{"compound": "CuAu₂Sb", "space_group": "P4/mmm, No. 123", "method": "DFT (PBEsol)", "energy of formation [eV per atom]": 0.06}
{"compound": "YMg₄La₃", "space_group": "P4/mmm, No. 123", "method": "HSE06 hybrid DFT", "density of states within about 0.2 eV of the Fermi level [states/eV per atom]": 0.921}
{"compound": "Li2SiWO6", "space_group": "R-3", "system": "R-3 order with 100% unlike pairs", "method": "HSE06 hybrid DFT", "calculated band gap [eV]": 4.29}
{"compound": "L10 PtCo", "method": "rSCAN", "volume [Å³ per atom]": 13.4, "measured": "volume = 13.34 Å³/atom (diffraction)"}
{"compound": "ordered HgS₀.₅Se₀.₅", "space_group": "R3m, No. 160", "system": "R3m atomic arrangement with 38% mixed pairs", "method": "r2SCAN meta-GGA", "density [g/cm³]": 7.623, "mean distance to the nearest neighbour [Å]": 2.602, "lattice constant a [Å]": 4.286, "lattice constant c [Å]": 84.16}
{"compound": "W2B3", "space_group": "Imm2", "system": "+0.5% biaxial strain in the (100) plane", "method": "r2SCAN meta-GGA", "longest distance from W to its first shell of neighbours [Å]": 2.420, "strain normal to the (100) plane [%]": -0.265}
{"compound": "ordered GeS₀.₂₅Se₀.₇₅", "space_group": "Pm, No. 6", "system": "-1% strain applied along the [010] axis", "method": "r2SCAN+rVV10", "mean electron mass [electron masses]": 0.27}
{"compound": "Pd₆CoMn₂", "space_group": "Fmmm, No. 69", "method": "DFT (PBEsol)", "density [g/cm³]": 10.73, "mean distance to the nearest neighbour [Å]": 2.607, "lattice constant a [Å]": 3.832, "lattice constant b [Å]": 11.24, "lattice constant c [Å]": 11.60, "mean distance from the Co site to its 12 nearest neighbours [Å]": 2.643}
{"compound": "ZrHf₂Se₄Te₂", "space_group": "P3̄m1, No. 164", "method": "SCAN+rVV10", "energy of formation [eV per atom]": -1.28}
{"compound": "NbS2", "space_group": "R-3m", "method": "rev-vdW-DF2", "energy of formation [eV per atom]": -1.20, "measured": "NbS2 (phase not stated): formation enthalpy = -356 kJ/mol, or -1.23 eV/atom (298.15 K)"}
{"compound": "Ti₄CuMg₃N₈", "space_group": "P1, No. 1", "method": "PET-MAD-S 1.6 (machine-learned potential)", "remark": "without LO-TO splitting", "top optical phonon [cm⁻¹]": 729}
{"compound": "Al₇FeMn₄Lu", "space_group": "Imm2, No. 44", "method": "DFT (PBE)", "volume [Å³ per atom]": 14.6}